First-principles data

Crystal, Symmetry, Functional, Volume [Å³ per atom], observed
Cu3Ga, Pm-3m, DFT (r2SCAN), 12.1, -
Ti3WAl2, P4/mmm, hybrid DFT (HSE06), 16.0, -
MnTe4Ti, P-3m1, r2SCAN+rVV10, 27.1, -
Ag2S3SeSiSr, P1, DFT (r2SCAN), 22.8, -
Al3Ge2NiY3, P-62m, PET-OMat-S (machine-learned potential), 19.4, volume = 19.31 Å³/atom (diffraction)
Au2CaGe2, I4/mmm, PBEsol+D3(BJ), 19.4, volume = 20.08 Å³/atom (diffraction)
AsRh2SiSr, I4mm, r2SCAN+rVV10, 18.2, -
AsC2SnZr4, P-6m2, HSE03, 17.1, -
B2Mo2Pt, Immm, r2SCAN+SOC, 11.4, -
rutile magnesium difluoride, P4_2/mnm, DFT (LDA), 10.4, volume = 10.73 Å³/atom (diffraction)
beryllium selenide (BeSe), P4_2/mnm, DFT (r2SCAN), 18.1, -
Al2Bi3In3P2, R3m, hybrid DFT (HSE06), 30.4, -